First-principles data

monoclinic Ti<sub>3</sub>SrNa<sub>2</sub>Se<sub>6</sub> (space group C2/m, No. 12) by revTPSS (remark: the magnetic order is undecided) -> total magnetic moment per atom 0.1 μ_B/atom
CsK4GeO3(NH)(NH2) (space group P1), gap: HSE06, wavelength: 589, thickness: 500 by r²SCAN with independent particles and HSE06's gap, at long wavelengths -> static refractive index in the independent-particle approximation 1.69, independent-particle birefringence Δn in the long-wavelength limit 0.026
Mg2VO3 (space group P21/m) by r²SCAN+U -> theoretical E<sub>g</sub> (direct) 2.41 eV
NiSiBO4 (space group I-4) by r²SCAN+U -> modulus of rigidity 72 GPa, Young's modulus 183 GPa
cubic Ni<sub>3</sub>LuH (space group Pm-3m, No. 221) by DFT-r2SCAN -> atomic volume 11 A^3/atom
Cu3FeGa2Rh2O9 (space group P-6m2) by r²SCAN+U -> theoretical energy gap 0.8 eV
half-Heusler TiNiSn (space group F-43m) by DFT-r2SCAN -> E<sub>form</sub> -0.6 eV per atom
hexagonal strontium monoxide (SrO) (space group P6<sub>3</sub>/mmc, No. 194) by derived from diffusion Monte Carlo on cohesion (with LDA's fixed nodes) and from the RPA on formation and cohesion (on r²SCAN's orbitals) -> RPA underestimation of the cohesive energy 0.17 eV per atom
monoclinic WTaAlO<sub>7</sub> (space group P2<sub>1</sub>/c, No. 14) by r²SCAN+rVV10 -> decomposition energy (negative if stable) 80 meV per atom, atomization energy per atom 6.85 eV per atom
tetragonal IrIn<sub>2</sub>O<sub>6</sub> (space group P4<sub>2</sub>/mnm, No. 136) by DFT-r2SCAN -> bulk modulus B<sub>0</sub> 187 GPa
monoclinic BeMnCaP<sub>2</sub>(102) surface (space group P2<sub>1</sub>/c, No. 14) by DFT-r2SCAN -> surface formation energy 0.6 J m-2
orthorhombic BeCdSe<sub>2</sub> (space group Pna2<sub>1</sub>, No. 33) by r²SCAN+rVV10 -> atomic volume 22 A^3/atom
CrMnAlC (space group Pmma) by DFT-r2SCAN -> modulus of rigidity 119 GPa, Young's modulus 281 GPa
Cr4B (space group P-4m2), no spin by DFT-r2SCAN -> crystallographic density D<sub>x</sub> 7.20 g/cc, atomization energy per atom 4.03 eV per atom, density of states at the Fermi level 0.552 per eV per atom [lab value: Cr4B (orthorhombic, D1f type, Fddd): density = 6.24 g/cm³ (calculated from lattice constants)]
orthorhombic ordered Sr<sub>0.5</sub>Ca<sub>0.5</sub>TiO<sub>3</sub> (space group Cmcm, No. 63) by the RPA on the volume (on r²SCAN's orbitals) -> equilibrium volume V<sub>0</sub> within the random phase approximation (RPA) 11.55 A^3/atom
orthorhombic AlBe<sub>2</sub>PN<sub>4</sub> (space group Pmn2<sub>1</sub>, No. 31) by r²SCAN+rVV10 -> E<sub>form</sub> -1.4 eV per atom
cubic ordered V<sub>3</sub>As<sub>0.5</sub>P<sub>0.5</sub> (space group F4<sub>1</sub>32, No. 210) by DFT-r2SCAN -> total magnetic moment per atom 0.0 μ_B/atom
triclinic Mg<sub>3</sub>V<sub>4</sub>P<sub>6</sub>O<sub>24</sub> (space group P-1, No. 2) by r²SCAN+U -> crystallographic density D<sub>x</sub> 3.45 g/cc, decomposition energy (negative if stable) -5 meV per atom
SrCaRuH6 (space group F-43m) by r²SCANh -> total magnetic moment per atom 0.0 μ_B/atom
Ru3Se5F2 (space group P21) by r²SCAN+rVV10 -> crystallographic density D<sub>x</sub> 7.34 g/cc, decomposition energy (negative if stable) 51 meV per atom, atomization energy per atom 4.38 eV per atom
monoclinic Co<sub>2</sub>Fe<sub>6</sub>V<sub>3</sub>O<sub>20</sub>P (space group C2, No. 5) by r²SCAN+U -> largest altermagnetic band splitting 0.44 eV, mean altermagnetic spin-splitting energy ⟨ΔE⟩ 0.146 eV, altermagnetic (AM) stabilisation energy ΔE = min(E<sub>non</sub>-AM) − min(E<sub>AM</sub>) 11.1 meV per magnetic atom
hexagonal Cr<sub>2</sub>TaC<sub>2</sub>P (space group P6<sub>3</sub>/mmc, No. 194) by DFT-r2SCAN -> atomic volume 11 A^3/atom
TiBO3 (space group C2/c) by DFT-r2SCAN -> atomic volume 9 A^3/atom [lab value: TiBO3 (R-3c): volume = 9.42 Å³/atom (diffraction)]
ZrNb2O6 (space group P21/c) by DFT-HSE06 -> atomic volume 12 A^3/atom